| Crystal | Space group | Method | Heat of formation [eV per atom] | experimental value |
|---|---|---|---|---|
| copper antimony disulfide (CuSbS2) | #2 | r²SCAN+rVV10 | -0.2 | CuSbS2 (Pnma): formation enthalpy = -126.9 kJ/mol (powder, 298 K, EMF with a Cu+ solid electrolyte) |
| CsCl-type TiFe | - | r²SCAN | -0.2 | formation enthalpy = -45 kJ/mol, or -0.2332 eV/atom (298 K, solution calorimetry in liquid Al) |
| yttrium nickel silicide YNi5Si2 | #71 | r²SCAN | -0.6 | - |
| cesium gallium bromide Cs4GaBr7 | #5 | r²SCAN+rVV10 | -1.7 | - |
| intermetallic Li2Tl | #63 | r²SCAN | -0.3 | - |
| cesium lead thorium sulfide Cs2PbThS4 | #10 | r²SCAN+rVV10 | -1.6 | - |
| KS2AtO8 | #12 | r²SCAN | -1.3 | - |
| cesium uranium plutonium oxide Cs2U3PuO12 | #166 | r²SCAN+U | -3.1 | - |
| RaCa6O(PO4)4 | R-3m | r²SCAN | -3.2 | - |
| strontium indium chloride Sr3In2Cl8 | #12 | r²SCAN+rVV10 | -2.2 | - |
| LaAuO2 | P63/mmc | r²SCAN | -2.4 | - |
| ScZrAs2 | P4/mmm | r²SCAN | -1.5 | - |
| rhodium tin arsenide Rh4Sn3As | #6 | r²SCAN | -0.5 | - |
| Li2SiOS2 | Cmc21 | r²SCAN | -1.7 | - |
| Mn3Cr2Nb(PO4)6 | #1 | r²SCAN+U | -2.4 | - |
| Sr2AlV11O22 | Amm2 | r²SCAN+U | -2.7 | - |
| intermetallic BaIn6Sn | #123 | r²SCAN | -0.3 | - |
| MgIn5 | P-6m2 | r²SCAN | 0.0 | - |
| intermetallic SmPdGa | #62 | r²SCAN | -0.9 | - |
| sodium cerium thorium sulfide Na3Ce3ThS8 | #166 | r²SCAN+rVV10 | -2.1 | - |
| lithium strontium niobium fluoride Li2SrNbF8 | #82 | r²SCAN | -3.5 | - |
| C10H6Br2O2S3 | #2 | r²SCAN+rVV10 | -0.1 | - |
| intermetallic YFe | #194 | r²SCAN+rVV10 | 0.2 | - |
| intermetallic La2Zn | #62 | r²SCAN | -0.2 | - |